compound	symmetry	case	functional	remark	result	experiment
hexagonal Ti3Ir2Ge3	P-62m	neutral Ti antisite on the Ir site (Ti_Ir), 24-atom cell, from the pure elements	DFT (PBEsol)	-	formation energy 1.74 eV	-
cubic MgGa3	Pm-3m	(111) face, 9.5 Å film	HSE06 hybrid DFT	-	calculated E_g 0.00 eV	-
MnSbTe	-	neutral vacant Mn site (Vac_Mn) in a sheet, 36-atom cell	DFT (PBEsol)	-	density of states within about 0.4 eV of the Fermi energy 0.626 states/eV per atom; spin polarization P close to the Fermi level -3.29 %; total spin magnetic moment of the cell 17.05 Bohr magnetons; max. atomic spin moment m_s 2.190 Bohr magnetons	-
ScAg2CoF7	Imma	O substituting for F (next to 1 Sc), 1 in 28	r2SCAN+rVV10	not the ground state; doubtful	calculated highest occupied to lowest unoccupied eigenvalue gap 0.000 eV	-
1T'-TaTe2	-	I at the Te position (I_Te) (site 2 of 3), 1 in 18	optB88-vdW	doubtful: the cells may differ in a second way, such as a distortion that only some of them made, so their differences needn't come from the stated change	density of states within about 0.4 eV of the Fermi energy 0.387 states/eV per atom	-
orthorhombic Hf2Zr2P3O	Cmmm	-	DFT-LDA	-	calculated E_g 0.00 eV	-
hexagonal Y2Ir3Ga	P6_3/mmc	Zn at the Ga position (Zn_Ga), 1 in 6	r2SCAN meta-GGA	-	unit cell dimension a 5.525 Å; lattice constant c 8.086 Å; average distance from the impurity site to the 6 nearest atoms 2.611 Å; lattice volume change on a per-atom basis -0.048 %	-
tetragonal MnCoPd6	P4/mmm	neutral vacant Co site (Vac_Co), 32-atom cell	DFT (PBEsol)	-	density of states within about 0.4 eV of the Fermi energy 1.117 states/eV per atom; spin polarization P close to the Fermi level -24.68 %; total spin magnetic moment of the cell 28.46 Bohr magnetons; max. atomic spin moment m_s 3.916 Bohr magnetons	-
HfTe5	-	neutral vacant Te site (Vac_Te) (site 3 of 5) in a sheet, 30-atom cell	HSE06 hybrid DFT	-	calculated widest band gap in the vicinity of the Fermi level 1.035 eV; calculated highest occupied to lowest unoccupied eigenvalue gap 1.035 eV	-
monoclinic RhCo3Ni2Al6	C2/m	(001) face, 18.3 Å film	HSE06 hybrid DFT	-	calculated E_g 0.00 eV	-
trigonal ordered In0.5Ga0.5P0.25Sb0.75	P3m1	(11-20) face, 8.7 Å film	r2SCAN meta-GGA	-	average nearest-neighbor distance 2.572 Å; slab thickness between the outermost nuclei 7.593 Å; smallest interatomic separation 2.287 Å	-
orthorhombic Pd8Zn2As	Immm	neutral vacant Pd site (Vac_Pd) (next to 8 Pd and 4 Zn), 33-atom cell	r2SCAN meta-GGA	-	average outward breathing displacement of the defect's nearest neighbours -0.057 Å; displacement d_max of the most displaced host atom 0.236 Å	-
zircon-type LuVO4	-	(100) face, 7.0 Å film	r2SCAN meta-GGA	-	calculated minimum direct band gap 3.586 eV	bulk LuVO4 (I41/amd): band gap = 3.76 eV (optical absorption)
V2MoMn	-	film, in (110) orientation,, about 8 Å thick, with Co for the outermost Mn	HSEsol	-	calculated E_g 0.00 eV	-
cubic K2ScRuO6	Fm-3m	La at the Sc position (La_Sc), 1 in 4	PET-OMAD-S (machine-learned potential)	-	substitution energy 4.17 eV	-
monoclinic Lu2Si2O7	C2/m	Mn at the Lu position (Mn_Lu), 1 in 6	DFT (PBEsol)	doubtful	calculated widest band gap in the vicinity of the Fermi level 1.011 eV	undoped Lu2Si2O7 (C2/m): optical gap = 7.15 eV (10 K, exciton peak in synchrotron VUV luminescence excitation)
trigonal Hf2Ta2CN3	P-3m1	Nb at the Ta position (Nb_Ta), 1 in 8	r2SCAN meta-GGA	-	substitution energy -0.06 eV	-
La2PtPd	-	film, in (11-20) orientation,, about 8 Å thick ({110} on the underlying cubic axes)	HSEsol	doubtful: this k-mesh is coarse for a metal	E_vac − E_F 3.28 eV	-
orthorhombic ordered Hf0.5Ti1.5Ge	Fmm2	-	rev-vdW-DF2	-	density of states within about 0.4 eV of the Fermi energy 0.955 states/eV per atom	-
tetragonal Mn4Co5Ni	P4/mmm	Fe at the Mn position (Fe_Mn) (14-fold site), 25% Fe	AM05	-	density of states within about 0.4 eV of the Fermi energy 1.120 states/eV per atom; spin polarization P close to the Fermi level -3.59 %; total spin magnetic moment of the cell 19.8 Bohr magnetons; max. atomic spin moment m_s 2.825 Bohr magnetons	-
Hf3SnSe6Te2	Cm	sheet, 2 layers	r2SCAN+D3(BJ)	-	cleavage energy E_cl 0.32 J/m2	-
Al2PBi	I-42d	Te substituting for P, 1 in 8	DFT (PBEsol)	-	calculated widest band gap in the vicinity of the Fermi level 0.696 eV; calculated highest occupied to lowest unoccupied eigenvalue gap 0.000 eV	-
CaAuAs	P31m	neutral Au vacancy, 27-atom cell	r2SCAN meta-GGA	-	average outward breathing displacement of the defect's nearest neighbours -0.017 Å; displacement d_max of the most displaced host atom 0.126 Å	-
hexagonal V2RhC	P6_3/mmc	(11-20) face, 4.2 Å film	DFT (PBEsol)	-	calculated E_g 0.00 eV	-
Sc2InAlN4	P4mm	(110) surface, 4.5 Å film	DFT (PBEsol)	-	surface energy γ 1.05 J/m2	-
tetragonal Pb4SnS5	I4/m	(110) face, 6.6 Å film	PET-OMat-S (machine-learned potential)	-	surface energy γ 0.26 J/m2	-
ordered Mg0.2Cd0.8O	-	film, in (001) orientation,, about 9 Å thick	DFT-LDA	-	E_vac − E_CBM 5.09 eV	-
YFe4Ge2	-	(100) film, about 7 Å thick, with Pb for the outermost Ge	BEEF-vdW	-	E_vac − E_F 4.37 eV	-
Y2CdSe4	I41/amd	Cl substituting for Se, 1 in 16	HSE06 hybrid DFT	-	calculated widest band gap in the vicinity of the Fermi level 1.556 eV; calculated highest occupied to lowest unoccupied eigenvalue gap 0.000 eV	-
tetragonal Cd2HgS2Te	I-4m2	Au at the Cd position (Au_Cd), 1 in 10	PBE0	doubtful	calculated widest band gap in the vicinity of the Fermi level 1.094 eV; calculated highest occupied to lowest unoccupied eigenvalue gap 1.094 eV	-
orthorhombic BaSi2	-	-	DFT (PBEsol)	-	calculated widest band gap in the vicinity of the Fermi level 0.633 eV; calculated highest occupied to lowest unoccupied eigenvalue gap 0.633 eV	band gap = 1.24 eV (diffuse reflectance)
tetragonal TaW4Mo4	I4/mmm	-	r2SCAN+SOC	-	density of states within about 0.2 eV of the Fermi energy 0.432 states/eV per atom	-